Task: estimate the r2SCAN+U result for MnZrO3 [R-3].
Answer: elastic shear modulus 56.1 GPa, tensile modulus 150 GPa, Poisson ratio 0.34, mass per unit volume 5.23 g/cm³, incompressibility K 151 GPa and universal anisotropy index (5G_V/G$_{R}$ + K$_{V}$/K$_{R}$ − 6) 0.59

Q: What does r2SCAN meta-GGA give for LaPO$_{4}$ [P2$_{1}$/c]?
A: The average volume per atom is 12.9 A^3/atom.
Measurements on it find a volume of 12.66 Å³/atom (diffraction).

Task: estimate the r2SCAN+rVV10 shifted to the HSE06 gap result for C$_{10}$H$_{12}$CoN$_{2}$O$_{8}$S$_{2}$ [C2/c].
Answer: n$_{∞}$ 1.64, high-frequency dielectric constant 2.71, 589 nm refractive index 1.67, long-wavelength refractive-index anisotropy 0.106, birefringence at 589 nm 0.115 and reciprocal dispersive power 46

Q: What does r2SCAN meta-GGA give for Hf2TiPt [P4/mmm]?
A: The color coordinate L* is 81, the CIELAB a* is 0.00, the yellowness (b*) is 11 and the C* is 11.